DFT results

Crystal & Symmetry & Case & Functional & Result & measured \\
\hline
Br3 In1 O2 Tl4 & P-4m2 & - & hybrid DFT (HSE06) & calculated minimum direct energy gap 1.77 eV & - \\
Ag2 Se1 & Cmcm & - & hybrid DFT (HSE06) & calculated minimum direct energy gap 1.60 eV & Ag2 Se1 (P212121): band gap 0.07 eV (approximate) \\
F6 Ta1 Tl1 & R-3m & - & hybrid DFT (HSE06) & calculated minimum direct energy gap 6.32 eV & - \\
Ag1 Cl1 S3 Sc2 & P3m1 & - & hybrid DFT (HSE06) & calculated minimum direct energy gap 1.09 eV & - \\
tetragonal LiYO$_2$ & I4$_1$/amd & - & DFT (r2SCAN) & calculated minimum direct energy gap 5.03 eV & - \\
F3 Mo1 & R-3c & - & hybrid DFT (HSE06) & calculated minimum direct energy gap 4.09 eV; D$_{calc}$ 4.04 g/cc & density 4.64 g/cm³ \\
C1 F2 N1 Sc3 & P2/m & - & hybrid DFT (HSE06) & calculated minimum direct energy gap 0.85 eV & - \\
Co3InSnS2 & R-3m & - & hybrid DFT (HSE06) & calculated minimum direct energy gap 0.83 eV & - \\
N1 O1 P1 & Pca2$_1$ & - & hybrid DFT (HSE06) & calculated minimum direct energy gap 6.12 eV & - \\
scheelite ZrGeO$_4$ & - & - & hybrid DFT (HSE06) & calculated minimum direct energy gap 5.96 eV & - \\
HClO & P212121 & - & hybrid DFT (HSE06) & calculated minimum direct energy gap 4.43 eV & - \\
F7 K1 Mo2 & Fm-3m & - & hybrid DFT (HSE06) & calculated minimum direct energy gap 3.16 eV; D$_{calc}$ 4.40 g/cc & - \\
Al1 Fe1 H6 Li1 & P6$_3$22 & - & hybrid DFT (HSE06) & calculated minimum direct energy gap 4.13 eV & - \\
Cu2 S2 Sr1 & I4/mmm & - & HSEsol & calculated minimum direct energy gap 2.02 eV; D$_{calc}$ 5.32 g/cc; energy above the convex hull of competing phases 46 meV/atom & - \\
Al2 O13 Sb4 & C2/m & - & DFT (r2SCAN) & calculated minimum direct energy gap 1.84 eV & - \\
SrLa2F8 & P4/mmm & - & r²SCANh & calculated minimum direct energy gap 8.60 eV; D$_{calc}$ 4.44 g/cc; energy above the convex hull of competing phases 103 meV/atom & - \\
Cs1 H1 Ni1 Se2 & P2$_1$/m & - & hybrid DFT (HSE06) & calculated minimum direct energy gap 2.04 eV & - \\
V2O3 & C2/c & - & r²SCAN+U+rVV10 & calculated minimum direct energy gap 0.84 eV & band gap 0.75 eV (monoclinic, antiferromagnetic insulator, single crystal, optical conductivity) \\
La1 Li3 Sb2 & P-3m1 & spin-unpolarized & r²SCAN+rVV10 & calculated minimum direct energy gap 0.98 eV & - \\
Li1 O4 Sc1 Zr1 & P4$_3$22 & - & hybrid DFT (HSE06) & calculated minimum direct energy gap 5.32 eV & - \\
Bi2 Li1 Na1 O6 & R3 & - & hybrid DFT (HSE06) & calculated minimum direct energy gap 1.69 eV & - \\
(P3N3Br2Cl4)(Br2) & Cm & - & r²SCAN+D4 & calculated minimum direct energy gap 2.66 eV & - \\
Ag5 Li7 Se6 & P1 & - & hybrid DFT (HSE06) & calculated minimum direct energy gap 1.78 eV & - \\
Br3 Lu1 & R-3c & - & hybrid DFT (HSE06) & calculated minimum direct energy gap 5.22 eV & - \\
Be3 Cs2 S3 Te1 & Cc & - & hybrid DFT (HSE06) & calculated minimum direct energy gap 3.55 eV & - \\
Ga2 Li1 Na1 Te4 & I-4 & - & HSEsol & calculated minimum direct energy gap 2.50 eV; D$_{calc}$ 4.50 g/cc; energy above the convex hull of competing phases 26 meV/atom & - \\
Al1 Au1 S2 & P3$_2$21 & - & hybrid DFT (HSE06) & calculated minimum direct energy gap 3.32 eV & - \\
Be1 Fe1 Si1 & P3$_2$12 & - & hybrid DFT (HSE06) & calculated minimum direct energy gap 1.67 eV & - \\
K3Ag3As2 & R-3m & - & r²SCAN+rVV10 & calculated minimum direct energy gap 1.29 eV & - \\
Mg7 S10 Y2 & C2/m & - & hybrid DFT (HSE06) & calculated minimum direct energy gap 3.39 eV & - \\
Lu2 Mg1 O4 & Fd-3m & - & hybrid DFT (HSE06) & calculated minimum direct energy gap 5.44 eV & - \\
Cr1 Cu1 F6 Tl1 & C2/c & - & r²SCAN+rVV10 & calculated minimum direct energy gap 1.08 eV & - \\